Calculated properties

evGW0 from r²SCAN run on calcite-type aluminium orthoborate finished: minimum direct band gap (evGW0) = 9.90 eV
DFT (PBE) run on HoScS2 [R-3m, no. 166] finished: density = 5.92 g/cm³, formation energy ΔE_cp relative to the most competing phases = 8 meV per atom, DOS at the Fermi level = 0.50 per eV per atom
r2SCAN meta-GGA run on U2ScRh5B2 [P4/mbm] finished: net spin moment = 0.48 Bohr magnetons per atom
r²SCAN+rVV10 run on In2SbAs [P-4m2, no. 115] finished: calculated bandgap energy = 0.00 eV; vs lab value: InAs0.50Sb0.50 (alloy, zinc blende, F-43m): band gap 0.11 eV (film, 5 K, magneto-infrared transmission)
PBEsol+U+V run on γ-sodium ferrite, element: Fe finished: mean linear-response U = 6.20 eV, average metal–ligand intersite Hubbard V from linear response = 1.47 eV, d-projected weight at the valence-band maximum (VBM) within PBEsol+U+V = 13 %
r2SCAN meta-GGA run on RaCaSn [P4/nmm] finished: density = 5.22 g/cm³, atomisation energy per atom = 3.02 eV per atom
DFT (PBE) run on CsYbCl3 [Pm-3m, no. 221] finished: net spin moment = 0.00 Bohr magnetons per atom
r2SCAN meta-GGA run on ScFe2Ge2 [I4/mmm, no. 139] finished: bulk modulus B_0 = 120 GPa
r2SCAN meta-GGA run on WMn8Ni [P4/m, no. 83] finished: density = 7.97 g/cm³, atomisation energy per atom = 3.82 eV per atom, DOS at the Fermi level = 0.63 per eV per atom
r2SCAN meta-GGA run on PdAuSb4 [P21/c, no. 14] finished: modulus of rigidity = 37 GPa, Young modulus = 98 GPa
HSE06 hybrid DFT run on RbZnAl2P3 [P42/mmc, no. 131] finished: calculated bandgap energy = 1.14 eV
HSEsol run on Sr3BiO3Br3 [R3m, no. 160] finished: net spin moment = 0.00 Bohr magnetons per atom
r²SCAN+rVV10 run on SnSe (stannous selenide) [P3m1, no. 156] finished: density = 5.38 g/cm³, formation energy ΔE_cp relative to the most competing phases = 94 meV per atom, atomisation energy per atom = 3.47 eV per atom; vs lab value: SnSe (Pnma): density 6.179 g/cm³ (273 K), cohesive energy 619 kJ/mol (heats of formation)
r2SCAN meta-GGA run on Bi3O4F [P2/c, no. 13] finished: calculated minimum vertical gap between the valence and conduction bands = 2.97 eV
DFT (PBE) run on NaCaMoN3 [Cc, no. 9] finished: calculated minimum vertical gap between the valence and conduction bands = 2.15 eV
r2SCAN meta-GGA run on RhPS [Pmn21, no. 31] finished: density = 5.91 g/cm³, atomisation energy per atom = 4.77 eV per atom; vs lab value: RhPS (pyrite type): density 6.14 g/cm³ (298 K, X-ray density)